DFT results

With r²SCAN+rVV10, we obtain for Ta₂NiSe₂S₃ (C2/m, No. 12) a volume of 18.6 Å³ per atom.
With r²SCAN, we obtain for BaMnF4 (Cmc21) an energy of formation of -3.54 eV per atom.
With r²SCAN, we obtain for Os₂SrB₂ (I4/mmm, No. 139) an energy of formation of -0.30 eV per atom.
With r²SCAN, we obtain for ZnNi₃Ti₃Si₂ (P6̄2m, No. 189) an energy of formation of -0.64 eV per atom.
With r²SCAN+U, we obtain for Cr2VSiO6 (P-1) an energy of formation of -2.48 eV per atom.
With r²SCAN+rVV10, we obtain for ZnCdK₄S₄ (Pccm, No. 49) a volume of 27.0 Å³ per atom.
With r²SCAN+U, we obtain for Mn₂K₃SbO₆ (C2/m, No. 12) a density of 4.46 g/cm³.
Calculations on pyrochlore Sc₂Mn₂O₇ with r²SCAN+U yield an energy of formation of -2.83 eV per atom.
Calculations on SnIn₂AuP₃ (P3m1, No. 156) with r²SCAN+rVV10 yield a bulk modulus of 62 GPa.
With r²SCAN, we obtain for Cd₃Tm (Cmcm, No. 63) an energy of formation of -0.29 eV per atom.
Calculations on ZnCN₂ (P3₁21, No. 152) with HSE yield a theoretical least direct gap of 5.27 eV.
Calculations on ReTeS (F4̄3m, No. 216) with r²SCAN yield an energy of formation of -0.45 eV per atom.
With GGA-PBE, we obtain for MnZn₂O₄ (Imma, No. 74) a shear modulus of 62 GPa and a Young's modulus of 163 GPa.
Calculations on chalcopyrite BeSiAs₂ (I4̄2d, No. 122) (gap: HSE06, wavelength: 589, thickness: 500) with r²SCAN+rVV10 with independent particles and HSE06's gap, at long wavelengths yield a long-wave refractive index by independent particles of 3.06 and a long-wave birefringence by independent particles of 0.005.
Calculations on ScNaF₄ (P3, No. 143) with r²SCAN yield a net moment of 0.00 μB per atom.
With r²SCAN+U, we obtain for Mo₂Tl₃K₂I₁₁ (C2/m, No. 12) a largest atomic moment of 2.49 μB, a magnetisation of 0.00 T and a lead of parallel spins over the best other order of -78 meV per magnetic atom.
With optB86b-vdW, we obtain for LiReO4 (Cmcm) a net moment of 0.00 μB per atom.
With GGA-PBE, we obtain for Li₁₀Si₂As (R3̄m, No. 166) a volume of 14.6 Å³ per atom.
With r²SCAN+U, we obtain for MnSO4·H2O (C2/c) a density of 2.91 g/cm³ and an energy above competing phases of -17 meV/atom. Measurements on it find a density of 3 g/cm³ (szmikite).
Calculations on AuMn₂ (P6₂22, No. 180) with r²SCAN yield a volume of 16.0 Å³ per atom. In experiments on AuMn2 (I4/mmm), the volume is 15.76 Å³/atom (diffraction).
With PBE+U, we obtain for VTiO₃ (R3c, No. 161) a theoretical band gap of 0.77 eV.
Calculations on Li2CoGaGe (R3m) with a learned potential, on a structure that the potential relaxed and DFT didn't yield a volume by a learned potential, on a structure that it relaxed and DFT didn't of 12.98 Å³ per atom, a formation energy by a learned potential, on a structure that it relaxed and DFT didn't of -0.294 eV per atom and an energy above rivals by a learned potential, on a structure that it relaxed and DFT didn't of 57 meV per atom.
With r²SCAN, we obtain for ZnCr₃Sb₃Te (P3m1, No. 156) an energy of formation of -0.16 eV per atom.
With HSE, we obtain for ScSn2NbO6 (R3m) a theoretical band gap of 3.23 eV.
Calculations on LiSi2BO6 (I-42d) with GGA-PBE yield a net moment of 0.00 μB per atom.
Calculations on BaGe₂S₅ (Fd3̄m, No. 227) with r²SCAN yield a density of 3.44 g/cm³ and a cohesive energy of 4.07 eV/atom. Experiment gives it a density of 3.55 g/cm³ (cubic, calculated from X-ray cell).
Calculations on GaTcTi₂ (Fm3̄m, No. 225) with r²SCAN yield a theoretical band gap of 0.00 eV.
With GGA-PBE, we obtain for PdK₂P₂ (Immm, No. 71) a volume of 22.8 Å³ per atom. In the lab, PdK2P2 (Cmcm) shows a volume of 26.05 Å³/atom (diffraction).
Calculations on Sr₃P₂N₃ (Cmce, No. 64) with DD-RSH-CAM with spin-orbit coupling yield a theoretical band gap of 2.09 eV.
Calculations on CaSrSi₂P₄ (I4̄, No. 82) with r²SCAN+rVV10 yield a bulk modulus of 63 GPa.
With r²SCAN, we obtain for AgCsC₂ (P4₂/mmc, No. 131) a density of 3.63 g/cm³, an energy above competing phases of 360 meV/atom and a cohesive energy of 4.38 eV/atom.
Calculations on Li₂SiN₂ (Pna2₁, No. 33) with r²SCAN yield a net moment of 0.00 μB per atom.